DFT results

Ba2ZrSnO6 in Fm-3m, cubic by evGW0@r²SCAN => calculated band gap 6.40 eV; vs measured: BaZr0.5Sn0.5O3 (alloy, Pm-3m): band gap = 4.2 eV (UV-vis diffuse reflectance at room temperature)
WNi3 in Pm-3n by DFT (PBEsol) => atomic volume 11.7 Å3/atom